{"formula": "Er2Pt2In", "sg": "P4/mbm", "xc": "DFT (PBEsol)", "volumetric mass density [g/cm^3]": 13.15, "average nearest-neighbor distance ⟨dNN⟩ [Å]": 2.842, "unit cell dimension a [Å]": 7.562, "length of lattice vector c [Å]": 3.708, "mean Er-site bond distance (CN = 6) [Å]": 2.907}
{"formula": "Rb4ZrTiP4", "sg": "I222", "xc": "DFT (PBEsol)", "hole effective mass (harmonic mean over directions) [mₑ]": 0.352, "isotropic shear modulus μ (Hill approximation) [GPa]": 8.79, "VRH-averaged elastic modulus E [GPa]": 23.49, "Poisson's ratio from the Hill-averaged bulk and shear moduli": 0.336, "longitudinal sound velocity vl (polycrystalline) [km/s]": 3.381}
{"formula": "ZrW3Si2", "sg": "Fmm2", "xc": "SCAN", "calculated energy band gap [eV]": 0.00}
{"formula": "C12H12Br4CuN2", "sg": "P-1", "xc": "HSE06+D3(BJ)", "mean atomic volume [Å^3/atom]": 12.0, "experimental value": "volume 12.62 Å³/atom (120 K, diffraction)"}
{"formula": "AlB2-type NbB2", "sg": "P6/mmm", "case": "+2.25% shear strain between [1-100] and [11-20]", "xc": "PET-OMAD-S (machine-learned potential)", "strain energy [meV atom⁻¹]": 3.070, "τ [GPa]": 4.791}
{"formula": "C6Al2Cl10N2S4", "sg": "P-1", "case": "+2% uniaxial strain along [001]", "xc": "r2SCAN+D3(BJ)", "mean atomic volume [Å^3/atom]": 21.9, "experimental value": "unstrained C6Al2Cl10N2S4 (P-1): volume 22.63 Å³/atom (293 K, diffraction)"}
{"formula": "FeV2InN", "sg": "P4/mmm", "xc": "DFT (PBEsol)", "volumetric mass density [g/cm^3]": 7.834, "average nearest-neighbor distance ⟨dNN⟩ [Å]": 2.124, "unit cell dimension a [Å]": 3.948, "length of lattice vector c [Å]": 3.898, "mean V-site bond distance (CN = 2) [Å]": 1.974}
{"formula": "MgAgAlSe3", "sg": "Cm", "case": "ε_[010] = -3%, uniaxial", "xc": "MS0", "average electron effective mass [mₑ]": 0.19}
{"formula": "Hf4NiGaN2", "sg": "P-6m2", "xc": "PET-OMat-S (machine-learned potential)", "lowest q = 0 optical phonon frequency ν_opt (minus sign if imaginary) [1/cm]": 51.17}
{"formula": "ZnHg4SeTe4", "sg": "Imm2", "xc": "PET-OMAD-S (machine-learned potential)", "lowest q = 0 optical phonon frequency ν_opt (minus sign if imaginary) [1/cm]": 12.17}
{"formula": "GeH2Br2", "sg": "C2/m", "case": "on the lattice of GeH2Cl2", "xc": "MS0", "average electron effective mass [mₑ]": 0.42}
{"formula": "tetragonal TlS", "sg": "I4/mcm", "xc": "MACE-MPA-0 (machine-learned potential)", "mean atomic volume [Å^3/atom]": 28.1, "experimental value": "volume 25.76 Å³/atom (diffraction)"}
{"formula": "WSe3", "sg": "P4/mbm", "xc": "r2SCAN+rVV10", "calculated Eg^dir [eV]": 0.695}
{"formula": "ordered Hf0.5Ti0.5Fe2", "sg": "P-3m1", "xc": "MACE-MPA-0 (machine-learned potential)", "mean atomic volume [Å^3/atom]": 13.6}
{"formula": "Li7TaO6", "sg": "R3", "xc": "DFT (PBEsol)", "hole effective mass (harmonic mean over directions) [mₑ]": 1.146}
{"formula": "bcc Fe", "case": "ε_[111] = -1.6%, uniaxial", "xc": "MVS", "calculated energy band gap [eV]": 0.00, "experimental value": "unstrained Fe (Im-3m): band gap 0 eV (a metal, no gap)"}
{"formula": "Ti4CoCu8Al3", "sg": "P4/mmm", "case": "at 4 GPa", "xc": "r2SCAN meta-GGA", "mean atomic volume [Å^3/atom]": 13.0}
{"formula": "HfW4Si3C8", "sg": "P3m1", "xc": "SevenNet-0 (machine-learned potential)", "mean atomic volume [Å^3/atom]": 12.3}
{"formula": "Ca2IrAlO6", "sg": "C2/m", "xc": "HSEsol", "net magnetic moment μ [μB/atom]": 0.20}
{"formula": "AgAlTiTe4", "sg": "I-4", "xc": "r2SCAN meta-GGA", "volumetric mass density [g/cm^3]": 4.985, "average nearest-neighbor distance ⟨dNN⟩ [Å]": 2.652, "unit cell dimension a [Å]": 6.250, "length of lattice vector c [Å]": 11.82, "mean Ti-site bond distance (CN = 4) [Å]": 2.627}
{"formula": "Y8Fe", "sg": "P-62m", "xc": "r2SCAN meta-GGA", "N(E) within ~0.2 eV of EF [states/eV per atom]": 1.103, "spin polarisation in the vicinity of the Fermi level [%]": 12.83, "largest on-site spin moment [μ_B]": 0.264}
{"formula": "VSnS3Se", "sg": "Ima2", "case": "+1% equibiaxial strain in (001)", "xc": "DFT (PBEsol)", "net magnetic moment μ [μB/atom]": 0.15}
{"formula": "La2Y4Li5Cu", "sg": "I4/mmm", "xc": "r2SCAN meta-GGA", "mean atomic volume [Å^3/atom]": 25.9}
{"formula": "Ba2CuP2", "sg": "Cmc21", "xc": "MS-B86bl", "calculated energy band gap [eV]": 0.00}